Calculated properties

PBEsol gives InGa3AlSb5 [Cm] (+3% uniaxial strain along [1-100]) a volume per atom of 30.3 Å³ per atom.
PBEsol predicts that tetragonal SiU3 [I4/mcm] ((100) in-plane biaxial strain of +2.4%) has an electronic DOS in a window of about ±0.2 eV centered on the Fermi energy of 2.270 states/eV per atom, an energy relative to the unstrained structure of 20.98 meV per atom and a mean biaxial stress (tension positive) of 7.141 GPa.
HISS gives CuInSe2 [R-3m] (+1.5% biaxial strain in the (0001) plane) a volume per atom of 20.8 Å³ per atom. When unstrained CuInSe2 (I-42d) is measured, the volume is 24.24 Å³/atom (diffraction).
PET-OMat-S+D3(BJ) (machine-learned potential) predicts that orthorhombic OSiSr3 [Imma] ((100) in-plane biaxial strain of +0.5%) has a volume per atom of 25.3 Å³ per atom. In the lab, unstrained OSiSr3 (Pnma) shows a volume of 25.54 Å³/atom (diffraction).
r2SCAN+D3(BJ) predicts that monoclinic C9H9ClO3 [P2_1] (at a pressure of 1.5 GPa) has a relative volume change of -9.184 %.
r2SCAN+rVV10+SOC gives monoclinic CCl3F3Pb [C2/m] a volume per atom of 23.1 Å³ per atom.
LDA predicts that rhombohedral AlO6ScZn3 [R3m] (at a pressure of 1.5 GPa) has an electron band mass of 0.34 m₀.
EAM (force field) gives PtAg3 [Pm-3m] a volume per atom of 15.9 Å³ per atom.